Computed values

[SevenNet-0 (machine-learned potential)] CdSO4 (cadmium sulfate) in Cmcm: mean atomic volume = 12.8 Å^3/atom [lab value: CdSO4 (Pmn21): volume = 12.12 Å³/atom (diffraction)]